Simulation summary

formula & space group & case & experiment & method & remark & result \\
\hline
WMoN2 & No. 156 & - & - & PET-MAD-S 1.6 (machine-learned potential) & - & ΔHf -0.2 eV atom⁻¹ \\
half-Heusler ScAuSn & - & Sb_{Sn} defect, 1/8 substitution & - & GGA-PBE & doubtful: it includes the strain energy of another functional's geometry & ΔE_sub 0.4 eV \\
PbSnSSe & No. 160 & (11-20) face, t_film = 8.4 Å & - & GGA-PBEsol & - & surface formation energy 0.3 J/m² \\
Sb2Se2Te & No. 160 & ultrathin sheet, 2 monolayers & - & PBE0@PBE & - & computed VBM–CBM gap 1.0 eV \\
carbon & No. 227 & F_{i} (q = 0) defect, relative to the pure elements, supercell of 54 atoms & - & SevenNet-l3i5 (machine-learned potential) & - & E_form 9.5 eV \\
YGaSc3InN6 & No. 8 & - & - & GGA-PBEsol & doubtful & effective mass of electrons 0.41 m0 \\
half-Heusler LiCdAs & - & (110) face, t_film = 11.2 Å & - & GGA-PBE & - & electron affinity 3.8 eV \\
metallic silver & - & Pd_{Ag} defect, 6.25% Pd-doped & - & r²SCAN+SOC & - & density of electronic states g(E) within roughly 0.4 eV on either side of the Fermi level 0.270 states/eV per atom \\
α-quartz silicon(IV) oxide & No. 154 & (0001) face, t_film = 5.5 Å & SiO2 (amorphous): ionisation energy 9.4 eV & TPSS & - & ionisation energy 8.3 eV \\
SnSi2Ge3 & No. 156 & - & - & DFT-LDA & - & cell volume per atom 23 Å^3/atom \\
Ca2CuO2Br2 & No. 139 & ultrathin sheet, 3 monolayers & - & RPBE & - & computed VBM–CBM gap 0.0 eV \\
CSi5 & No. 187 & P_{Si} defect (site 5 of 5), 1/30 substitution & - & r²SCAN & - & density of electronic states g(E) within roughly 0.4 eV on either side of the Fermi level 0.152 states/eV per atom \\
gallium monophosphide & - & (110) face, t_film = 17.3 Å & ionisation energy 5.95 eV ((110) face) & HSE06@PBE & - & ionisation energy 5.7 eV \\
Na8Ti3SnO12 & No. 5 & - & - & GGA-PBEsol & - & calculated density 3.929 g/cc; nearest-neighbor distance averaged over all atoms 2.084 angstrom; lattice parameter a 5.368 angstrom; lattice parameter b 9.306 angstrom; c 10.96 angstrom; β (conventional cell) 99.81 deg \\
lacunar spinel V4GaS8 & No. 216 & (001) face, t_film = 4.8 Å & - & r²SCAN & doubtful: it includes the strain energy of another functional's geometry & surface formation energy 0.4 J/m² \\
α-PbO2-type germanium(IV) oxide & - & (100) face, t_film = 6.5 Å & - & MACE-MPA-0 (machine-learned potential) & - & surface formation energy 1.4 J/m² \\